Calculated properties

r²SCAN predicts that MgFe11O16 [Pmm2] has a largest local spin magnetic moment μ$_{spin}$ of 4.060 μ_B.

PBE+U predicts that FeY$_{2}$O$_{4}$ [Pbca, No. 61] has a largest local spin magnetic moment μ$_{spin}$ of 3.710 μ_B.

GGA-PBEsol predicts that manganese thiochromite [C2/m, No. 12] has a largest local spin magnetic moment μ$_{spin}$ of 3.648 μ_B. In the lab, MnCr2S4 (Fd-3m) shows an ordered moment of 4.7 μB (for Mn, at 4.2 K, by neutron diffraction).

GGA-PBE gives a two-dimensional crystal of MnCdCl$_{4}$ (+1.2% biaxial strain in its plane) a largest local spin magnetic moment μ$_{spin}$ of 4.474 μ_B.

TPSS gives BaMnPSb [I4/mmm] a largest local spin magnetic moment μ$_{spin}$ of 3.377 μ_B.

GGA-PBE gives NiInBr$_{3}$ [Pnma, No. 62] a largest local spin magnetic moment μ$_{spin}$ of 1.369 μ_B.

r²SCAN predicts that Mn$_{3}$BiCu$_{2}$O$_{8}$ [P31c, No. 159] has a largest local spin magnetic moment μ$_{spin}$ of 3.640 μ_B.

HSEsol gives FeMnSr$_{2}$O$_{6}$ [P4/mmm, No. 123] (+2.25% shear strain between [110] and [001]) a largest local spin magnetic moment μ$_{spin}$ of 3.552 μ_B.

GGA-PBEsol predicts that cuprous chromite [C2/m, No. 12] (+1.6% uniaxial strain along [001]) has a largest local spin magnetic moment μ$_{spin}$ of 2.648 μ_B, a total energy per atom referenced to zero strain of 1.666 meV per atom and a longitudinal stress in uniaxial tension (+) or compression (−) of 3.658 GPa. In the lab, CuCrO2 (R-3m) shows an ordered moment of 2.8 μB (for Cr, give or take 0.2, the largest moment of an elliptical helix, at 5 K, by neutron diffraction, on a single crystal).

WC predicts that a two-dimensional crystal of VBiBr$_{6}$ (+1% uniaxial strain along a shortest lattice vector) has a largest local spin magnetic moment μ$_{spin}$ of 1.859 μ_B.

GGA-PBE gives a sheet of VS2 a largest local spin magnetic moment μ$_{spin}$ of 0.809 μ_B, a density of states within about 0.2 eV of the Fermi energy of 0.392 states/eV per atom and a spin polarization around the Fermi energy of -9.40 %.

r²SCAN predicts that Ni$_{2}$Rb$_{3}$KO$_{4}$ [Amm2, No. 38] (-2.4% biaxial strain in the (001) plane) has a largest local spin magnetic moment μ$_{spin}$ of 1.280 μ_B.

r²SCAN predicts that Co$_{2}$Cu$_{3}$K$_{8}$O$_{10}$ [Cm, No. 8] has a largest local spin magnetic moment μ$_{spin}$ of 1.710 μ_B.

PBE+U predicts that GdIrIn4 [P21/m] has a largest local spin magnetic moment μ$_{spin}$ of 6.930 μ_B.

HSE gives CdMnSeTe [Cm] (+1.5% uniaxial strain along [100]) a largest local spin magnetic moment μ$_{spin}$ of 4.292 μ_B.

HSE gives MgCoO2 [R-3m] (at 8 GPa) a largest local spin magnetic moment μ$_{spin}$ of 2.611 μ_B.